Simulation summary

We ran rigid-ion Morse (force field) on cobalt metagermanate (R32) (remark: without LO-TO splitting) and found that its highest zone-center phonon frequency is 838 cm⁻¹.
When Ba2BiNi4Sn3 (P-4m2) is calculated with LDA, the calculated band gap is 0.00 eV.
We ran r²SCAN+SOC on Cd3Ti5 (Cmmm) and found that its density of states within about 0.2 eV of the Fermi level is 1.081 states/eV per atom.
When C3Lu2W2 (C2/m) is calculated with PBEsol, the formation energy is -0.39 eV per atom.
When V4Cr (R-3m) (-3% uniaxial strain along [0001], other dimensions held) is calculated with r2SCAN, the mean distance to the nearest neighbour is 2.460 Å, the shortest distance from V to its first shell of neighbours is 2.419 Å and the longest distance from V to its first shell of neighbours is 2.902 Å.
When N2ScY (C2) is calculated with MACE-MPA-0+D3(BJ) (machine-learned potential), the shear modulus (Hill average) is 149.0 GPa, the Young's modulus (Hill average) is 356.2 GPa, the Poisson's ratio (Hill average) is 0.195, the longitudinal speed of sound in a polycrystal is 8.697 km/s, the transverse speed of sound in a polycrystal is 5.351 km/s and the elastic Debye temperature is 749.3 K.
When AgPt6Zr (P4/mmm) is calculated with PET-OMat-S (machine-learned potential), the bulk modulus is 202 GPa.
When BiRbZn (P4/nmm) is calculated with r2SCAN, the density is 6.008 g/cm³, the mean distance to the nearest neighbour is 3.138 Å, the lattice constant a is 4.838 Å, the lattice constant c is 8.497 Å and the mean distance from the Rb site to its 9 nearest neighbours is 3.732 Å.
When NiRu2Sn (P4/mmm) is calculated with PBEsol, the density of states within about 0.2 eV of the Fermi level is 0.723 states/eV per atom and the mean Fermi velocity is 3.331 10⁵ m/s.
We ran rMS-RPBEl on B3ReU (P6_3/mmc) (+2.4% uniaxial strain parallel to [11-20]) and found that its volume is 11.4 Å³ per atom. When unstrained B3ReU (P63/mmc) is measured, the volume is 11.40 Å³/atom (diffraction).
We ran rVV10 on C3Zr4 (R-3m) and found that its calculated band gap is 0.00 eV.
When LaLuAl2O6 (P-3m1) is calculated with r2SCAN, the density is 6.221 g/cm³, the mean distance to the nearest neighbour is 1.939 Å, the lattice constant a is 3.541 Å, the lattice constant c is 11.40 Å and the mean distance from the Lu site to its 6 nearest neighbours is 2.255 Å.
When ZrTaNb6 (Amm2) (+2.4% shear strain between [001] and [010]) is calculated with TASK, the density of states within about 0.2 eV of the Fermi level is 1.330 states/eV per atom.
We ran GW (G0W0 from HSE06) on Al3CuIn2Se8 (P-4) and found that its calculated smallest direct gap is 1.933 eV and its median energy of the optical transitions is 6.577 eV.
When Li2MoNaO4 (P-42_1m) is calculated with r2SCAN, the density of states within about 0.4 eV of the Fermi level is 0.183 states/eV per atom, the spin polarisation near the Fermi level is 75.26 %, the largest spin moment on one atom is 0.746 μB and the energy relative to the I-42m order is 414.0 meV/atom.
We ran r2SCAN on GaU (Cmmm) (input structure: Cmmm, No. 65) (remark: doubtful) and found that its net magnetic moment is 0.92 μB per atom.